InSb3S6 (space group Cmc21); rVV10; computed smallest direct gap: 1.258 eV
InGa4P5(11-20) surface (space group R3m), 7.8 Å slab; GGA-PBEsol; computed smallest direct gap: 1.580 eV
Cs2KIrF6 (space group Fm-3m), (110) surface, 12.8 Å film; HISS; computed smallest direct gap: 4.470 eV
cesium lead iodide (space group Cmcm); HSE; computed smallest direct gap: 3.170 eV
tin monosulfide(001) surface (space group P4/nmm), 5.7 Å slab; HISS+SOC; computed smallest direct gap: 2.052 eV; vs experimental value: bulk SnS (alpha-SnS, orthorhombic Pnma): smallest direct gap = 1.3 eV (single crystal, 300 K, spectroscopic ellipsometry)
Ba2Ca2SbBiS (space group I4mm); HSEsol; computed smallest direct gap: 1.026 eV
Cd2Zn3S4Se(010) surface (space group Imm2), 7.9 Å slab; HSE; computed smallest direct gap: 2.511 eV
manganese mononitride(110) surface (space group I4/m), 10.5 Å slab; HSE12 (remark: doubtful); computed smallest direct gap: 0.497 eV
Pb3SSeTe(110) surface (space group C2/m), 12.4 Å slab; HSE; computed smallest direct gap: 1.463 eV
SbSe (space group C2/m), two-dimensional crystal, 3-layer stack; HSE06+D3(BJ) (remark: doubtful); computed smallest direct gap: 0.205 eV
Ba2HfSe4(100) surface (space group I4/mmm), 12.8 Å slab; HISS; computed smallest direct gap: 1.962 eV
RbK2H2F (space group I4/mmm); HLE17; computed smallest direct gap: 5.402 eV
Cs3K2AuAs2 (space group R-3m), (11-20) surface, 11.9 Å film; HISS; computed smallest direct gap: 0.828 eV
Pb5CdS6(010) surface (space group C2/m), 12.3 Å slab; HISS+SOC; computed smallest direct gap: 1.726 eV
CdHgS2 (space group P-4m2); HISS; computed smallest direct gap: 1.559 eV
SnGeSSe (space group P21/m), sheet, 1 layer; HSE06@PBE; computed smallest direct gap: 1.820 eV
CaAg2S2 (space group P-3m1); PBEsol+SOC; computed smallest direct gap: 0.682 eV
Tl2Cu2HfSe4(010) surface (space group C2/m), 5.8 Å slab; HISS+SOC; computed smallest direct gap: 1.847 eV
IrCuO4(110) surface (space group I41md), 6.6 Å slab; HISS (remark: doubtful); computed smallest direct gap: 0.481 eV
Pb2SnSeTe2(11-20) surface (space group P3m1), 8.9 Å slab; HISS+SOC; computed smallest direct gap: 1.219 eV
ZnTe (space group Pmmn), (010) surface, 19.8 Å film; r²SCAN; computed smallest direct gap: 1.924 eV; vs experimental value: bulk ZnTe (F-43m): band gap = 2.39 eV (2 K)
Ca2SCl2 (space group R-3m), sheet, 3 layers; sX-LDA; computed smallest direct gap: 4.972 eV
BiSbSeTe2 (space group R-3m), two-dimensional crystal, 2-layer stack; PBEsol+D3; computed smallest direct gap: 0.503 eV
KScSeTe (space group R3m); AM05; computed smallest direct gap: 1.407 eV